DFT results

KC3O5N4H (space group No. 2) by r2SCAN meta-GGA -> m* of holes at 19° from the c-axis 32 m_e
MoMn2P12 (space group No. 15) by r2SCAN shifted to the HSE06 gap -> calculated optical absorption onset relative to E_g 0.46 eV, lowest photon energy with direct absorption coefficient α_dir ≥ 10 μm⁻¹ 2.05 eV, absorption coefficient at 589 nm from direct transitions 14 per μm, η_max of an ideal 0.5 μm thick solar cell (direct transitions only) 16.9 %
AgCoRhF6 (space group No. 149) by r2SCAN+U -> dE_g/dP -68.0 meV/GPa, calculated bandgap volume deformation potential α_V 3.41 eV, calculated volume deformation potential of the minimum direct band gap 3.79 eV, log-log slope of magnetic moment versus volume 0.00, K 50.1 GPa
C13H20BrNO2 (space group No. 2) by r2SCAN+rVV10 -> abs(C_Q) for Br 28.5 MHz, maximum bromine nuclear quadrupole resonance (NQR) frequency 15.6 MHz
Cu10Hg3Zn2Sn5S20 (space group C2) by r2SCAN meta-GGA -> Cu 3d PDOS per atom integrated over occupied states 9.7, band center ε_3d − E_VBM of occupied Cu states -1.87 eV, Hg 5d PDOS per atom integrated over occupied states 10, band center ε_5d − E_VBM of occupied Hg states -7.36 eV, Zn 3d PDOS per atom integrated over occupied states 10, band center ε_3d − E_VBM of occupied Zn states -7.40 eV
LaGdOs2P2O2 (space group P4mm) by HSE06 hybrid DFT -> calculated E_gap 0.0 eV
BaDyFe4O7 (space group P1) by r2SCAN+U -> C11 127 GPa, C12 78.7 GPa, C13 103 GPa, C22 168 GPa, C23 100 GPa, C33 174 GPa
MgCuP (space group F-43m) by r2SCAN shifted to the HSE06 gap -> absorption coefficient at 589 nm from direct transitions 2.9 per μm, η_max of an ideal 0.5 μm thick solar cell (direct transitions only) 21.3 %
MnAgZn (space group No. 129) by r2SCAN meta-GGA -> hyperbolic window width 0.00 eV, avg. Im ε_inter for λ from 800 to 2500 nm 48
Zr3Sn2Se8 (space group C2/m) by r2SCAN+rVV10 -> ⟨q_Bader⟩(Zr) 2.02 e, ⟨q_Bader⟩(Sn) 1.07 e, ⟨q_Bader⟩(Se) -1.02 e
SrAu2ZnIn (space group I-4m2) by r2SCAN meta-GGA -> reflectance dip wavelength 720 nm, R_min at the reflectivity dip 67 %
SrPdAgZn (space group No. 160) by r2SCAN meta-GGA (remark: metallic, and in good metals electrons carry most of the heat) -> bulk modulus divided by modulus of rigidity 2.28, v_l 3.55 km s⁻¹, shear wave velocity 1.87 km s⁻¹, average sound speed v_avg 2.09 km s⁻¹, θ_Debye 219 K, minimum lattice thermal conductivity 0.50 W m-1 K-1
La5MgS8 (space group I-4) by r2SCAN meta-GGA -> shortest Mg–S bond length 2.69 Å, shortest La–S bond length 2.86 Å
LaFe2SiN (space group No. 63) by r2SCAN meta-GGA -> rigidity modulus 84.4 GPa, Young's modulus (Y) 208 GPa, Poisson coefficient 0.23, calculated density 6.50 g cm⁻³, K 130 GPa, universal anisotropic index 0.23
YNbO4 (yttrium niobate) (space group No. 141) by r2SCAN meta-GGA -> V/N 15 Å³/atom; vs measured: YNbO4 (C2/c): volume 12.36 Å³/atom (diffraction)
Rb3ThNp3Se8 (space group No. 12) by r2SCAN+rVV10 -> site-projected magnetic moment of Th 0.04 μB
CsPF6 (cesium hexafluorophosphate) (space group No. 148) by r2SCAN meta-GGA -> enthalpy of formation -3.0 eV per atom; vs measured: CsPF6 (Fm-3m): formation enthalpy -2379 kJ/mol (298 K)
Cs2MnPdBr6 (space group No. 225) by r2SCAN+U+rVV10 -> Cs 5p PDOS per atom integrated over occupied states 6.0, band center ε_5p − E_VBM of occupied Cs states -6.84 eV, Mn 3d PDOS per atom integrated over occupied states 5.2, band center ε_3d − E_VBM of occupied Mn states -3.51 eV, Pd 4d PDOS per atom integrated over occupied states 8.8, band center ε_4d − E_VBM of occupied Pd states -2.10 eV
Sc5MgGa4 (space group No. 123) by r2SCAN meta-GGA -> V/N 19 Å³/atom
Ba6CmO8 (space group No. 225) by HSE06 hybrid DFT -> calculated smallest direct band-gap energy E_g,dir 1.55 eV, calculated band gap with SOC 1.47 eV
Th2Ta2O9 (space group No. 20) by r2SCAN meta-GGA -> O 2p PDOS per atom integrated over occupied states 4.8, band center ε_2p − E_VBM of occupied O states -2.18 eV
Cu2SnS3 (dicopper tin trisulfide) (space group No. 36) by r2SCAN meta-GGA -> imaginary part of the dielectric constant due to interband transitions at 0.5 eV 4.2, imaginary part of the dielectric constant due to interband transitions at 0.75 eV 4.3, imaginary part of the dielectric constant due to interband transitions at 1 eV 5.6, imaginary part of the dielectric constant due to interband transitions at 1.25 eV 5.5, imaginary part of the dielectric constant due to interband transitions at 1.5 eV 4.9, imaginary part of the dielectric constant due to interband transitions at 2 eV 7.8
Hf4ZnAl (space group No. 12) by r2SCAN meta-GGA -> C44 64.9 GPa, C55 90.9 GPa, C66 114 GPa, C15 -44.9 GPa, C25 8.6 GPa, C35 35.5 GPa
La2Pt4Sb3As (space group No. 115) by r2SCAN meta-GGA -> enthalpy of formation -1.0 eV per atom